Computed values

Crystal; Space group; Method; Formation energy [eV/atom]; observed
AgCdAlTe3; Cm; r²SCAN+rVV10; -0.42; -
HfZr2N4; Pnma; DFT-HSE06; -1.71; -
PbRuF6; P-1; DFT-r2SCAN; -2.22; -
A15 V3As; Pm-3n; DFT-r2SCAN; -0.53; -
K2Te (potassium telluride); Fm-3m; r²SCAN+rVV10; -1.21; -
GeSeS; P2_1/c; DFT-r2SCAN; -0.35; -
rock-salt cerium mononitride; -; DFT (LDA); -1.69; formation enthalpy = -78.2 kcal/mol (298 K)
Sr2MnZrO6; Fm-3m; r²SCANh; -3.10; -
Cu2ZnO4; I4_1/amd; r²SCAN+U; -0.88; -
CaAg; Cmcm; DFT-r2SCAN; -0.31; formation enthalpy = -56 kJ/mol (by solution calorimetry)
LiV4O10; P1; r²SCAN+U; -2.33; -
MgMnTi2O6; R3; DFT-r2SCAN; -3.03; -
V3CP; Cmcm; DFT-r2SCAN; -0.79; -
BeZnSi2P4; I-4; r²SCAN+rVV10; -0.41; -
Zr3TiO; Pm-3m; DFT-r2SCAN; -1.16; -
Sr3(AsO4)2 (strontium orthoarsenate); R-3m; DFT-r2SCAN; -2.52; formation enthalpy = -800.7 kcal/mol (single crystal, 298 K)